DFT results

- LiCuGa2S4 (space group I-42m), (001) surface: r²SCAN (remark: may be polar) surface energy 1.39 J/m²
- Rb₄AsCl₃ (space group P2₁): r²SCAN+rVV10 shear modulus 8 GPa, Young's modulus 21 GPa
- trititanium pentoxide (Ti₃O₅) (space group C2/m): r²SCAN+U bulk modulus 138 GPa
- Mo₄Mg₃N₈ (space group P6₃/mmc), neutral N vacancy defect, N-rich: r²SCAN formation energy 1.11 eV
- CsSiTe₂ (space group I-42m): r²SCAN volume 54.1 Å³ per atom
- BiBeSrH (space group R-3m): G0W0 from r²SCAN (with r²SCAN's spin-orbit coupling added) calculated least direct gap by G0W0 with spin-orbit coupling 1.30 eV, calculated excess of the least direct gap over the band gap by G0W0 with spin-orbit coupling 0.41 eV
- LiSiB6 (space group Cmce), gap: HSE06, wavelength: 589, thickness: 500: r²SCAN with independent particles and HSE06's gap, where absorption reaches 1 per μm (remark: by direct transitions alone, 0.54 eV above the indirect gap) photon energy at which absorption reaches 1 per μm 2.89 eV
- SnRaO₃ (space group Pm-3m): r²SCAN+rVV10 density 9.02 g/cm³, energy above competing phases -35 meV/atom, cohesive energy 5.20 eV/atom
- TlGeAsO₆ (space group P312): r²SCAN+rVV10 density 7.53 g/cm³, energy above competing phases -22 meV/atom, cohesive energy 4.37 eV/atom
- In₂ZnSiP₄ (space group I-4), (100) face: the study of adsorption in HSE06 (starting from r²SCAN+rVV10's structures) adsorption energy of H by HSE06 -0.49 eV
- Ru₂YSi₂ (space group I4/mmm): r²SCAN with the RPA's correction mean energy of a set of vacancies with the RPA's correction 3.15 eV
- Ru₇Mo (space group P-6m2), (20-21) face: r²SCAN surface energy 3.13 J/m²
- Pt₂Ir₂Ni₃ (space group R-3m): r²SCAN shear modulus 116 GPa, Young's modulus 302 GPa
- Mg₅PbAg₁₂Ge₆Se₂₄ (space group C2), (11-2) face: r²SCAN surface energy 0.30 J/m²
- AlTi₄Sb₂ (space group I4/mcm): r²SCAN bulk modulus 86 GPa
- CrAl₂Bi₈Si₉O₃₆ (space group P1): r²SCAN density 5.48 g/cm³, energy above competing phases 38 meV/atom, cohesive energy 5.45 eV/atom
- Ta₂Mg₅Li₄O₁₂ (space group C2): HSE calculated band gap 5.45 eV
- V₃Se₃S (space group P2₁/m): r²SCAN largest atomic moment 1.87 μB, magnetisation 0.00 T, size of the spin polarisation at Fermi level 0.00 %, lead of parallel spins over the best other order -52 meV per magnetic atom
- NbAl₃₅N₃₆ (space group P3m1): r²SCAN density 3.38 g/cm³, energy above competing phases 50 meV/atom, cohesive energy 5.80 eV/atom
- Bh-ordered PtCo: r²SCAN magnetic moment 1.17 μB per atom; vs observed: PtCo (CuAu type, P4/mmm): saturation moment per atom = 1 μB (0 K, ordered state)
- pyrochlore lanthanum hafnate: r²SCAN density 7.95 g/cm³, energy above competing phases -69 meV/atom, cohesive energy 7.54 eV/atom; vs observed: density = 7.84 g/cm³ (pyrochlore)
- InAuTh (space group F-43m): r²SCANh formation energy -0.79 eV per atom
- AcAl2 (space group P6/mmm): GGA-PBEsol density 5.76 g/cm³, energy above competing phases -29 meV/atom, states at Fermi level 0.71 per eV per atom
- LiRh3Ga2 (space group P-6m2): r²SCAN density 9.27 g/cm³, energy above competing phases 273 meV/atom, cohesive energy 4.35 eV/atom, states at Fermi level 0.76 per eV per atom
- Be2SbI (space group Pna21): DD-r²SCANH with spin-orbit coupling excess of the least direct gap over the band gap by DD-r2SCANH 0.03 eV
- scandium dioxide (ScO₂) (space group C2/m): r²SCAN volume 10.5 Å³ per atom
- Mo₂AgCaO₈ (space group P1), no spin: r²SCAN+U volume 13.5 Å³ per atom
- K₃Cs₃Ge₄O (space group P6₃mc), (11-20) face: r²SCAN adsorption energy of whole CH4 in r2SCAN -0.13 eV
- lanthanum oxychloride (LaOCl) (space group R-3m): r²SCAN shear modulus 13 GPa, Young's modulus 33 GPa
- h-magnesium oxide: HSE volume 11.0 Å³ per atom; vs observed: MgO (Fm-3m): volume = 9.31 Å³/atom (296 K, diffraction)
- B2 AgMg: r²SCAN volume 18.0 Å³ per atom; vs observed: volume = 18.16 Å³/atom (diffraction)
- CuY₂CsTe₂Se₂ (space group P3m1): r²SCAN+rVV10 formation energy -1.49 eV per atom